First-principles data

Measurements on Gd2O3 (Ia-3) find a volume of 15.80 Å³/atom (293 K, diffraction). rigid-ion Morse (force field) gives hexagonal Gd2O3 (space group P-3m1) a V/N of 14.9 Å^3/atom. In the lab, unstrained CuInO2 (R-3m) shows a volume of 13.60 Å³/atom (diffraction). PET-OMat-S+D3(BJ) (machine-learned potential) predicts that delafossite CuInO₂ (space group R-3m, no. 166) (-2% equibiaxial strain in (0001)) has a V/N of 13.5 Å^3/atom. CHGNet 0.3.0 (machine-learned potential) gives Ca₂TiVO₆ (space group P4/mmm, no. 123) (under an applied pressure of 1.5 GPa) a V/N of 11.5 Å^3/atom. GFN1-xTB (tight binding) predicts that GaAl₃PAs₃ (space group Cm, no. 8) has a V/N of 22.0 Å^3/atom. MACE-MPA-0 (machine-learned potential) predicts that ordered In₀.₅Al₀.₅Sb (space group P-4m2, no. 115) (-2.25% equibiaxial strain in (001)) has a V/N of 32.2 Å^3/atom. As measured, BaSnO3 (Pm-3m) has a volume of 13.87 Å³/atom (diffraction). PET-OMAD-S (machine-learned potential) gives cubic BaSnO3 (space group Pm-3m) a V/N of 14.0 Å^3/atom. r2SCAN meta-GGA predicts that LuAl₃ (space group P6₃/mmc, no. 194) has a V/N of 18.4 Å^3/atom. In experiments on Si3N4 (P31c), the volume is 10.49 Å³/atom (diffraction). PET-MAD-S 1.6+D3(BJ) (machine-learned potential) predicts that alpha-Si₃N₄ has a V/N of 10.3 Å^3/atom. Experiment gives unstrained BaTiO3 (Amm2) a volume of 12.87 Å³/atom (diffraction). DFT-LDA predicts that BaTiO₃ (space group Amm2, no. 38) (uniaxial strain ε = +0.75% along [001]) has a V/N of 12.4 Å^3/atom. DFT (PBE) predicts that ordered PtGe₀.₂₅Si₀.₇₅ (space group Pm, no. 6) has a V/N of 15.8 Å^3/atom. Experiment gives Li2MnO2 (P-3m1) a volume of 9.38 Å³/atom (diffraction). DFT (PBEsol) gives 1T-Li₂MnO₂ a V/N of 9.1 Å^3/atom. In experiments on BaS (Fm-3m), the volume is 32.58 Å³/atom (diffraction). DFT (PBE) predicts that rocksalt BaS (space group Fm-3m, no. 225) has a V/N of 33.2 Å^3/atom. DFT (PBE) predicts that Ti₃Zn₅ (space group P4/mmm, no. 123) has a V/N of 15.0 Å^3/atom. Experiment gives unstrained Na2PtO2 (Immm) a volume of 13.71 Å³/atom (diffraction). DFT (PBE) gives Na2PtO2 (space group Immm) (+2.4% biaxial strain in the (001) plane) a V/N of 14.6 Å^3/atom. PET-OMat-S (machine-learned potential) gives MoSi2-type FeAl₂ a V/N of 12.8 Å^3/atom. PET-OMAD-S (machine-learned potential) gives InAl₅N₆ (space group P3m1, no. 156) (-2.4% equibiaxial strain in (0001)) a V/N of 10.9 Å^3/atom. TPSS predicts that ordered Ba₀.₅Sr₀.₅Cl₂ (space group P4/mmm, no. 123) has a V/N of 31.3 Å^3/atom. DFT (PBE) predicts that MgCuSSe (space group P3m1) has a V/N of 22.2 Å^3/atom. DFT (PBE) predicts that delafossite PdCoO₂ (uniaxial strain ε = +1.2% along [11-20]) has a V/N of 10.6 Å^3/atom. DFT (PBEsol) predicts that AuBiS₂ (space group P3m1, no. 156) has a V/N of 26.0 Å^3/atom. DFT (PBE) gives PbSiC₂ (space group P3m1, no. 156) (-3% equibiaxial strain in (0001)) a V/N of 13.6 Å^3/atom. rev-vdW-DF2 predicts that ScGe2GaTe5 (space group P3m1) has a V/N of 27.9 Å^3/atom. PET-OMAD-S (machine-learned potential) predicts that LiCuB₂C₂ (space group Imm2, no. 44) has a V/N of 8.1 Å^3/atom. MACE-MPA-0+D3(BJ) (machine-learned potential) gives GaAl₂BN₄ (space group P-6m2, no. 187) (under an applied pressure of 2 GPa) (remark: doubtful: it relaxed to a cell whose proportions differ from the given one's by over 8%) a V/N of 10.5 Å^3/atom. DFT (PBEsol) predicts that ordered Sc₀.₅In₀.₅N (space group P4/mmm, no. 123) (uniaxial strain ε = -3% along [110]) has a V/N of 11.8 Å^3/atom. PET-OMat-S (machine-learned potential) predicts that MnVO₃ (space group R-3, no. 148) (under an applied pressure of 1.5 GPa) has a V/N of 11.0 Å^3/atom. DFT (PBEsol) predicts that Ni₂CoIn₃ (space group Cmmm, no. 65) has a V/N of 16.7 Å^3/atom. MACE-MPA-0 (machine-learned potential) predicts that CaPb₂Zr₃O₉ (space group Amm2, no. 38) has a V/N of 15.1 Å^3/atom. Experiment gives unstrained ThGa2 (I41/amd) a volume of 22.10 Å³/atom (diffraction). r2SCAN meta-GGA predicts that ThGa₂ (space group I4₁/amd, no. 141) (+0.8% equibiaxial strain in (001)) has a V/N of 22.4 Å^3/atom. TPSS gives Ba2LaTaO6 (space group P4/mmm) a V/N of 16.8 Å^3/atom. DFT (PBE) gives Y₂MnTiO₆ (space group P4/mmm, no. 123) a V/N of 11.4 Å^3/atom. DFT (PBE) gives Ta3Nb3Si2 (space group R32) a V/N of 16.8 Å^3/atom.